| formula | symmetry | case | functional | remark | result | experiment |
|---|---|---|---|---|---|---|
| Ta2NbWRu2 | Cmmm | +1.5% uniaxial strain along [001] | hybrid DFT (HSE06) | without LO-TO splitting | highest-frequency Γ mode without LO–TO splitting 241 cm-1 | - |
| BaNi3Zn2 | P6/mmm | - | LAK | - | average DOS within approximately ±0.2 eV of the Fermi level 0.453 states/eV per atom | - |
| Pd7Li | Fm-3m | - | HISS+SOC | - | average DOS within approximately ±0.2 eV of the Fermi level 0.967 states/eV per atom | - |
| BaGa3Al | I4mm | - | hybrid DFT (HSE06) | - | atomic volume 22.8 Å³ per atom | - |
| Ag4AuSn | C2 | -2.4% uniaxial strain along [001] | PET-MAD-S 1.6 (machine-learned potential) | - | E(ε) − E(0) 2.871 meV per atom; uniaxial normal stress (compression negative) -2.045 GPa | - |
| GdTeSe2O | P4/nmm | - | hybrid DFT (HSE06) | - | atomic volume 22.5 Å³ per atom | - |
| GaAl3Sb3As | Pmm2 | - | DFT (r2SCAN) | - | formation energy from the elements -0.31 eV/atom | - |
| Zr2SSeTe2 | P3m1 | +0.5% uniaxial strain along [11-20] | r²SCAN+D3(BJ) | - | average transverse strain -0.101 % | - |
| FePt2Ni | C2/m | - | HISS | doubtful: it relaxed to a cell whose proportions differ from the given one's by over 8% | average DOS within approximately ±0.4 eV of the Fermi level 0.217 states/eV per atom; spin polarisation of the electronic states near the Fermi level -19.22 %; max. atomic spin moment ms 3.551 μ_B | - |
| LuNbGe4 | Amm2 | on the lattice of LuHfGe4 | DFT (r2SCAN) | - | average DOS within approximately ±0.2 eV of the Fermi level 0.257 states/eV per atom | - |
| FrCu3S2 | P-3m1 | - | BLYP+D4+SOC | - | bulk modulus B 19 GPa | - |
| BiF3 | Cmcm | - | HSE06+D3 | - | calculated smallest valence-to-conduction band gap at the same k-point 6.400 eV | - |
| WMo4 | C2/m | - | hybrid DFT (HSE06) | - | formation energy from the elements 0.01 eV/atom | - |
| MnFeB2 | Amm2 | - | PBEsol+DMFT | - | maximum PM-phase persistent d-shell moment 1.466 μ_B; instantaneous d-shell moment (maximum over sites) 2.344 μ_B; quasiparticle mass enhancement factor m*/mb 3.046 | - |
| double perovskite Cs2AgSbBr6 | Fm-3m | - | DFT (PBEsol) | - | atomic volume 34.0 Å³ per atom | - |
| MnPtF6 | R-3 | - | DFT (PBEsol) | - | formation energy from the elements -1.76 eV/atom | - |
| GaBNAs | P-6m2 | -3% biaxial strain in the (0001) plane | r²SCAN+D3(BJ) | - | atomic volume 15.1 Å³ per atom | - |
| Si7C | P-4m2 | - | mBEEF | - | average DOS within approximately ±0.2 eV of the Fermi level 0.021 states/eV per atom | - |
| SiBr2Cl | C2/m | at 0.5 GPa | DFT-LDA | - | calculated smallest valence-to-conduction band gap at the same k-point 4.026 eV | - |
| MgZrRhCu | F-43m | - | DFT (PBEsol) | - | Debye characteristic temperature from elastic data 320.5 K | - |
| Hf2NbSi | P4/mmm | - | hybrid DFT (HSE06) | without LO-TO splitting | highest-frequency Γ mode without LO–TO splitting 255 cm-1 | - |
| Mn3Ni2 | P4/mmm | - | PBEsol+DMFT | - | maximum PM-phase persistent d-shell moment 3.519 μ_B; instantaneous d-shell moment (maximum over sites) 3.678 μ_B | - |
| InGa2Al2Sb5 | R3m | - | DFT (r2SCAN) | - | mh* (harmonic average over directions) 0.111 m_e | - |
| InAl3P2Sb2 | R3m | - | hybrid DFT (HSE06) | - | calculated band-gap energy 1.17 eV | - |
| Na2CdSnBr6 | R3 | - | PET-MAD-S 1.6 (machine-learned potential) | without LO-TO splitting | highest-frequency Γ mode without LO–TO splitting 159 cm-1 | - |
| Si2C3 | I-4m2 | - | optB86b-vdW | doubtful: it includes the strain energy of another functional's geometry | formation energy from the elements 0.05 eV/atom | - |
| monoclinic Ba2BiTaO6 | - | +1% uniaxial strain along [001] | hybrid DFT (HSE06) | - | calculated band-gap energy 3.48 eV | Ba2BiTaO6 (R-3): band gap 3.2 eV (film, 40 nm, optical absorption) |
| InGaPSb | Pmm2 | +2% biaxial strain in the (100) plane | HSE12 | - | calculated smallest valence-to-conduction band gap at the same k-point 0.249 eV | - |
| Y4GaAs5 | Imm2 | - | AM05 | - | calculated band-gap energy 1.18 eV | - |
| Ti7GaN2 | Fm-3m | - | SevenNet-0 (machine-learned potential) | - | formation energy from the elements -0.89 eV/atom | - |
| wurtzite ZnO | - | +2% uniaxial strain along [11-20], other dimensions held | hybrid DFT (HSE06) | - | calculated band-gap energy 2.46 eV | unstrained ZnO (wurtzite, P63mc): band gap 3.37 eV (bulk) |
| Mg4VSbAs6 | Cm | on the lattice of Mg4VPAs6 | WC | - | calculated band-gap energy 0.00 eV | - |